Crystal  Space group  observed  Functional  Result
ZnICl  Cmmm  -  r²SCAN+rVV10 shifted to the HSE06 gap  zero-frequency electronic refractive index 1.91; high-frequency dielectric constant ε∞ 3.65; real part of the complex refractive index at 589 nm 1.96; optical anisotropy Δn in the long-wavelength limit 0.206; double refraction for 589 nm light 0.241; Abbe's number 26
trigonal V2HoK2RbO8  P-3m1, #164  -  r²SCAN shifted to the HSE06 gap  zero-frequency electronic refractive index 1.82; high-frequency dielectric constant ε∞ 3.33; real part of the complex refractive index at 589 nm 1.86; optical anisotropy Δn in the long-wavelength limit 0.065; double refraction for 589 nm light 0.069; Abbe's number 30
K3SbBr6  P21/c  -  r²SCAN+rVV10 shifted to the HSE06 gap  zero-frequency electronic refractive index 1.93; high-frequency dielectric constant ε∞ 3.73; real part of the complex refractive index at 589 nm 2.02; optical anisotropy Δn in the long-wavelength limit 0.011; double refraction for 589 nm light 0.012; Abbe's number 13
trigonal FeLaTeO6  P-31c, #163  -  r²SCAN+U shifted to the HSE06 gap  zero-frequency electronic refractive index 1.94; high-frequency dielectric constant ε∞ 3.76; real part of the complex refractive index at 589 nm 1.98; optical anisotropy Δn in the long-wavelength limit 0.051; double refraction for 589 nm light 0.060; Abbe's number 30
CaSnTeO6  P312  -  r²SCAN shifted to the HSE06 gap  zero-frequency electronic refractive index 1.81; high-frequency dielectric constant ε∞ 3.28; real part of the complex refractive index at 589 nm 1.84; optical anisotropy Δn in the long-wavelength limit 0.061; double refraction for 589 nm light 0.064; Abbe's number 45
LiUBr4  C2/m  -  r²SCAN+rVV10 shifted to the HSE06 gap  zero-frequency electronic refractive index 1.90; high-frequency dielectric constant ε∞ 3.60; real part of the complex refractive index at 589 nm 2.03; optical anisotropy Δn in the long-wavelength limit 0.077; double refraction for 589 nm light 0.183; photon energy at which the direct absorption coefficient reaches 1 μm⁻¹ 2.26 eV
Ca2TiVO6  P21/c  -  r²SCAN+U shifted to the HSE06 gap  zero-frequency electronic refractive index 2.32; high-frequency dielectric constant ε∞ 5.39; real part of the complex refractive index at 589 nm 2.54; optical anisotropy Δn in the long-wavelength limit 0.061; double refraction for 589 nm light 0.143; photon energy at which the direct absorption coefficient reaches 1 μm⁻¹ 2.36 eV
monoclinic La4Te3S4  C2/m, #12  -  r²SCAN+rVV10 shifted to the HSE06 gap  zero-frequency electronic refractive index 2.61; high-frequency dielectric constant ε∞ 6.84; real part of the complex refractive index at 589 nm 2.95; optical anisotropy Δn in the long-wavelength limit 0.316; double refraction for 589 nm light 0.661; photon energy at which the direct absorption coefficient reaches 1 μm⁻¹ 2.48 eV
trigonal rubidium iron molybdate  P-3m1, #164  electronic permittivity 4.01 (single crystal, in the basal plane, FTIR reflectivity)  r²SCAN+U shifted to the HSE06 gap  zero-frequency electronic refractive index 1.90; high-frequency dielectric constant ε∞ 3.60; real part of the complex refractive index at 589 nm 1.96; optical anisotropy Δn in the long-wavelength limit 0.015; double refraction for 589 nm light 0.011; Abbe's number 21
monoclinic USc2Tl3Se6  C2/m, #12  -  r²SCAN+rVV10 shifted to the HSE06 gap  zero-frequency electronic refractive index 3.01; high-frequency dielectric constant ε∞ 9.07; real part of the complex refractive index at 589 nm 2.50; optical anisotropy Δn in the long-wavelength limit 0.101; double refraction for 589 nm light 0.628; photon energy at which the direct absorption coefficient reaches 1 μm⁻¹ 1.36 eV
Ca5Al2As6  Pbam  -  r²SCAN shifted to the HSE06 gap  zero-frequency electronic refractive index 3.04; high-frequency dielectric constant ε∞ 9.24; real part of the complex refractive index at 589 nm 3.43; optical anisotropy Δn in the long-wavelength limit 0.250; double refraction for 589 nm light 0.366; photon energy at which the direct absorption coefficient reaches 1 μm⁻¹ 1.51 eV
orthorhombic BiZnSr2Sb  Cmc21, #36  -  r²SCAN+rVV10 shifted to the HSE06 gap  zero-frequency electronic refractive index 3.35; high-frequency dielectric constant ε∞ 11.3; real part of the complex refractive index at 589 nm 4.16; optical anisotropy Δn in the long-wavelength limit 0.039; double refraction for 589 nm light 0.253; photon energy at which the direct absorption coefficient reaches 1 μm⁻¹ 0.99 eV